Simulation summary

[PBE] CHf5N4 [I4/m, No. 87], neutral native nitrogen interstitial, calculated in a cell of 30 atoms: density of states N(E) averaged over approximately EF ± 0.4 eV = 0.222 states/eV per atom
[PBE+D3(BJ)] pyrite-type zinc diselenide, (110) facet, film thickness 8.8 Å: ionization potential = 5.15 eV
[LDA] 2H-gallium(II) sulfide, ultrathin sheet, 2-layer: CBM depth below vacuum = 4.16 eV
[PBEsol] InSe2Ta [P-6m2, No. 187], (11-20) facet, film thickness 8.5 Å: density of states N(E) averaged over approximately EF ± 0.2 eV = 0.546 states/eV per atom
[PBE] ordered Sn0.5Ge0.5C [P21/m, No. 11]: mass density = 6.071 g/cm³, mean nearest-neighbour (NN) spacing = 1.830 Å, lattice parameter along the a axis = 5.928 Å, b-axis length = 3.405 Å, cell length c = 6.161 Å, conventional unit-cell parameter β = 108.7 degrees
[LDA] Al3Cu [Pm-3m, No. 221], (111) facet, film thickness 4.5 Å (remark: doubtful: it includes the strain energy of another functional's geometry): E_surf = 1.03 J/m²
[r2SCAN] BaSrCa8 [P4/m] (remark: doubtful: it includes the strain energy of another functional's geometry): formation energy = 0.03 eV/atom
[PBEsol] iron(III) sulfide [R-3c, No. 167], (0001) facet, film thickness 6.9 Å (remark: doubtful): mean nearest-neighbour (NN) spacing = 2.132 Å, slab thickness between the outermost nuclei = 6.046 Å, shortest interatomic distance d_min = 2.056 Å
[HSE06@PBE] Zn2SSe [P3m1], (11-20) surface, 5.9 Å film: theoretical smallest valence-to-conduction band gap at the same k-point = 3.453 eV
[LAK] ordered Ga0.5Al0.5N [R3m, No. 160]: theoretical band gap Eg = 3.64 eV
[PBE0] ClCsFRb [P4mm, No. 99]: theoretical largest Eg near the Fermi energy = 6.991 eV, theoretical energy separation between the highest filled and lowest empty states = 6.991 eV
[PBE] RhPt [R-3m]: density of states N(E) averaged over approximately EF ± 0.2 eV = 1.683 states/eV per atom, Fermi-surface average of vF = 4.303 10⁵ m/s
[PBEsol] ordered CdSe0.5Te0.5 [P-4m2, No. 115], neutral missing tellurium atom, biaxially strained by +2% in the (001) plane, cell of 32 atoms: theoretical largest Eg near the Fermi energy = 0.971 eV, theoretical energy separation between the highest filled and lowest empty states = 0.971 eV
[r2SCAN+D3(BJ)-ATM] body-centered cubic molybdenum, (110) facet, film thickness 15.5 Å: E_vac − EF = 4.58 eV; vs expt.: work function 4.95 eV ((110) face)
[PET-MAD-S 1.6+D3(BJ) (machine-learned potential)] Sr2OS [R-3m], (11-20) surface, 4.0 Å film: E_surf = 0.76 J/m²
[PBEsol] ordered AgBr0.75Cl0.25 [Pm-3m, No. 221] (remark: doubtful: it includes the strain energy of another functional's geometry): formation energy = -0.37 eV/atom
[PET-OMAD-S+D3(BJ) (machine-learned potential)] AsBrZr [P3m1, No. 156], ultrathin sheet, 3-layer: cleaving energy = 0.67 J/m²
[PBEsol+D3] ordered In0.5Ga0.5P [P3m1, No. 156], (11-20) facet, film thickness 4.0 Å: ionization potential = 5.68 eV
[HSE06] iron antimonate, film with its surfaces parallel to the (110) planes, approximately 7 Å thick, indexed in the unit cell of the ordered structure: net magnetic moment μ = 0.39 μB/atom
[PET-OMat-S (machine-learned potential)] C3Si12Sn [P3m1, No. 156]: formation energy = 0.28 eV/atom
[HSE06@PBE] cubic gallium phosphide: theoretical band gap Eg = 2.23 eV; vs expt.: band gap 2.26 eV (cubic, 300 K)
[PBE+D3(BJ)] ordered Sn0.5Ge0.5O2 [P21/c, No. 14], (001) facet, film thickness 4.9 Å: theoretical band gap Eg = 1.09 eV
[PBE+D3(BJ)] Hf2S6Ti [C2/m, No. 12], ultrathin sheet, 1 monolayer: cleaving energy = 0.43 J/m²
[PBEsol] LaO8Ta2Y [C2, No. 5], molybdenum replacing tantalum (site 2 of 2), 1/8 substitution: total spin moment per cell = 1 Bohr magnetons, largest single-site spin moment (m_max) = 0.422 Bohr magnetons